Task: estimate the r2SCAN result for the (211) surface of VFe [Pm-3m].
Answer: workfunction 4.04 eV

Task: estimate the r2SCAN result for a (20-23)-oriented surface of dhcp Pr.
Answer: workfunction 2.93 eV
Experimentally, Pr (P63/mmc) has a work function of 2.7 eV (mean of literature values).

Task: estimate the r2SCAN result for a (20-1)-oriented surface of η2-CuAl.
Answer: workfunction 4.25 eV

Task: estimate the r2SCAN result for a (10-14)-oriented surface of PrGeO [No. 166].
Answer: workfunction 3.45 eV

Q: What does r2SCAN give for the (11-28) surface of CaGdPd2As2 [P63/mmc]?
A: The workfunction is 4.04 eV.

Q: What does r2SCAN give for a (11-26)-oriented surface of TmLu2Fe9 [No. 166]?
A: The workfunction is 3.71 eV.

Q: What does r2SCAN give for a (001)-oriented surface of Ba4Nb3O10 [No. 139]?
A: The workfunction is 2.05 eV.

Q: What does r2SCAN give for a (110)-oriented surface of Ru2MnAl [No. 225]?
A: The workfunction is 4.60 eV.

Task: estimate the r2SCAN result for a (010)-oriented surface of Sr3Pd2As3 [No. 63].
Answer: workfunction 3.29 eV

Q: What does r2SCAN give for a (10-11)-oriented surface of Mn3Pt [No. 194]?
A: The workfunction is 3.95 eV.

Task: estimate the r2SCAN result for the (110) surface of L12 MgAg3 [Pm-3m].
Answer: workfunction 4.08 eV

Q: What does r2SCAN+rVV10 give for a (01-12)-oriented surface of Na6GaGe2 [No. 166]?
A: The workfunction is 2.20 eV.

Task: estimate the r2SCAN result for the (11-22) surface of LuCuGe [P-6m2].
Answer: workfunction 3.50 eV

Q: What does r2SCAN give for a (103)-oriented surface of C11b Zr2Cu?
A: The workfunction is 3.89 eV.

Task: estimate the r2SCAN result for a (331)-oriented surface of Nb3W [No. 225].
Answer: workfunction 4.17 eV

Q: What does r2SCAN+rVV10 give for the (311) surface of Sc2OsPd [Fm-3m]?
A: The workfunction is 3.57 eV.

Task: estimate the r2SCAN result for a (102)-oriented surface of Mn2Al [No. 139].
Answer: workfunction 4.26 eV

Task: estimate the PBEsol result for a (10-11)-oriented surface of NiAs-type ScTe [No. 194].
Answer: workfunction 2.73 eV

Task: estimate the r2SCAN+rVV10 result for a (311)-oriented surface of Cu.
Answer: workfunction 4.55 eV
As measured, it has a work function of 4.42 eV ((311) face).

Task: estimate the r2SCAN result for a (151)-oriented surface of PrSn2 [No. 65].
Answer: workfunction 3.73 eV

Q: What does r2SCAN give for a (10-12)-oriented surface of Sc4AlN3 [No. 194]?
A: The workfunction is 3.05 eV.

Task: estimate the r2SCAN result for a (100)-oriented surface of Hf3Zr2Si4 [No. 92].
Answer: workfunction 4.06 eV

Task: estimate the r2SCAN result for a (211)-oriented surface of HfTiIr [No. 74].
Answer: workfunction 4.07 eV

Q: What does r2SCAN give for the (113) surface of Nb6RhPd [P4/mmm]?
A: The workfunction is 4.18 eV.